{"formula": "ordered ZnS0.5Te0.5", "sg": "P-4m2", "xc": "LDA", "harmonic mean of the directional hole effective masses [m₀]": 0.223}
{"formula": "TiMoHfC", "sg": "P63mc", "xc": "PBEsol", "mean atomic volume [Å^3/atom]": 15}
{"formula": "ceria (CeO2)", "sg": "Fm-3m", "case": "+1% uniaxial strain along [111]", "experiment": "unstrained CeO2 (Fm-3m): volume 13.20 Å³/atom (diffraction)", "xc": "LAK", "mean atomic volume [Å^3/atom]": 14}
{"formula": "AuZnAs", "sg": "F-43m", "xc": "AM05", "mean atomic volume [Å^3/atom]": 19}
{"formula": "LaIn3", "sg": "Pm-3m", "xc": "rev-vdW-DF2", "remark": "doubtful", "average DOS within approximately ±0.2 eV of the Fermi level [states/eV per atom]": 0.562, "⟨vF⟩ [10⁵ m/s]": 4.815}
{"formula": "HfNbN2", "sg": "P-6m2", "xc": "r²SCAN", "direction-averaged ρλ [10⁻¹⁶ Ω m²]": 13.52, "in-plane ρλ product [10⁻¹⁶ Ω m²]": 18.78, "ρ0λ along c [10⁻¹⁶ Ω m²]": 8.661, "Hill-averaged Poisson ratio": 0.256, "longitudinal wave velocity of the polycrystalline aggregate [km s⁻¹]": 6.899, "polycrystalline transverse sound velocity [km s⁻¹]": 3.949}
{"formula": "dicalcium plumbide", "sg": "Fm-3m", "experiment": "Ca2Pb (Pnma): band gap 0.46 eV (temperature dependence of resistivity)", "xc": "HSE06", "calculated electronic band gap [eV]": 1.0}
{"formula": "CdSnS2", "sg": "P-4m2", "case": "lattice parameters set to CdZnS2 values", "xc": "LDA", "remark": "doubtful", "average DOS within approximately ±0.2 eV of the Fermi level [states/eV per atom]": 0.227}
{"formula": "B2PSb", "sg": "R3m", "case": "ε_[0001] = +1.5%, uniaxial", "xc": "PBEsol", "mean lateral strain ε_lat [%]": -0.178}
{"formula": "tetra-auricupride (AuCu)", "xc": "r²SCAN", "average DOS within approximately ±0.2 eV of the Fermi level [states/eV per atom]": 0.290, "⟨vF⟩ [10⁵ m/s]": 11.93}
{"formula": "rocksalt scandium monoselenide", "sg": "Fm-3m", "case": "ε_[110] = +0.75%, uniaxial", "xc": "PBEsol", "average DOS within approximately ±0.2 eV of the Fermi level [states/eV per atom]": 0.591, "⟨vF⟩ [10⁵ m/s]": 6.652, "polarization-averaged intraband plasma energy [eV]": 6.077, "direction-averaged ρλ [10⁻¹⁶ Ω m²]": 9.423, "strain energy [meV per atom]": 0.297, "σ (uniaxial, tension positive) [GPa]": 0.626}
{"formula": "BaHg", "sg": "Pm-3m", "xc": "LDA", "mean atomic volume [Å^3/atom]": 33}